Calculated properties

When Ni4GeSi3 [Pm] is calculated with DFT-LDA (remark: doubtful: it includes the strain energy of another functional's geometry), the formation energy from the elements is -0.51 eV atom⁻¹.

When Ti2Pd3AlCl2 [I-4m2] is calculated with PBE+D3(BJ), the DOS within ~0.2 eV of EF is 0.605 states/eV per atom.

When cubic InNiAuMn [F-43m, No. 216] is calculated with DFT (PBEsol), the DOS within ~0.2 eV of EF is 0.570 states/eV per atom, the average Fermi velocity is 5.772 10⁵ m/s, the spin polarization near the Fermi level is -29.57 % and the maximum local spin moment is 3.687 μ_B.

Experimentally, Ga0.8In0.2N (alloy, P63mc) has a band gap of 2.58 eV (film, 51 nm, band-edge photoluminescence peak). We ran HSEsol on rhombohedral ordered Ga0.8In0.2N [R-3m, No. 166] (+0.5% equibiaxial strain in (0001)) and found that its calculated bandgap energy is 1.55 eV.

When cubic ordered GaSb0.25As0.75 [P-43m, No. 215] is calculated with PET-OMat-S+D3(BJ) (machine-learned potential), the formation energy from the elements is -0.22 eV atom⁻¹.

When GeSi5N8 [Pm] (+2% uniaxial strain along [010]) is calculated with HSE06@PBE, the calculated minimum vertical band gap is 5.566 eV.

We ran PW91 on a nanosheet of VSiCSn (remark: not the ground state; doubtful) and found that its work function is 4.43 eV.

We ran DFT (PBE) on rhombohedral Ge5Si2C3 [R3m, No. 160] (applied [0001]–[11-20] shear of +2.4%) and found that its mean NN distance is 2.066 Å, its shortest Si–neighbor distance in the first coordination shell is 1.890 Å and its longest Si–X distance (X = first-shell neighbor) is 2.076 Å.

When tetragonal CuLiBr2 [P-4m2, No. 115] (-0.75% equibiaxial strain in (001)) is calculated with PBE+D3(BJ), the cell volume per atom is 21.8 Å^3/atom.

We ran DFT (PBEsol) on tetragonal AlCuCl4 [P-42c, No. 112] (uniaxial strain ∥ [001]: +1%, transverse dimensions constant) (remark: without LO-TO splitting) and found that its highest phonon wavenumber at q = 0 (without LO–TO splitting) is 501 cm^-1.

When Y2Re4SiGeC2 [Amm2] (-3.6% biaxial strain in the (001) plane, other dimensions held) is calculated with MACE-MPA-0 (machine-learned potential), the strain energy is 57.19 meV atom⁻¹ and the direction-averaged in-plane stress σip (positive for tension) is -17.76 GPa.

We ran PET-MAD-S 1.6 (machine-learned potential) on monoclinic Zn2MgTe3 [Cm, No. 8] (+2% strain applied along the [100] axis) and found that its cell volume per atom is 30.4 Å^3/atom.

We ran DFT (PBEsol) on tetragonal ordered CaHf0.5Zr0.5O3 [P4/mmm, No. 123] (10 GPa) and found that its unit cell dimension a is 5.667 Å, its c lattice constant is 4.007 Å, its D_calc is 5.752 g/cm³, its mean NN distance is 2.165 Å and its ⟨dNN⟩ (Ca site, 12-fold coordination) is 2.834 Å.

When Pb2SnO4 [P42/mbc] (at 6 GPa) is calculated with DFT (PBE), the volume change is -9.372 %.

When Mg2Cd6S3Se5 [Cm] (-2% biaxial strain in the (001) plane) is calculated with r2SCAN meta-GGA, the directional harmonic mean hole mass ⟨1/mh*⟩⁻¹ is 0.419 m_0, the strain energy is 5.054 meV atom⁻¹ and the direction-averaged in-plane stress σip (positive for tension) is -1.415 GPa.

When rhombohedral SnSi6C7 [R3m, No. 160] (-1% equibiaxial strain in (0001)) is calculated with r2SCAN meta-GGA, the unit cell dimension a is 3.117 Å, the c lattice constant is 54.42 Å, the D_calc is 4.040 g/cm³, the mean NN distance is 1.890 Å, the shortest C–neighbor distance in the first coordination shell is 1.834 Å and the longest C–X distance (X = first-shell neighbor) is 2.036 Å.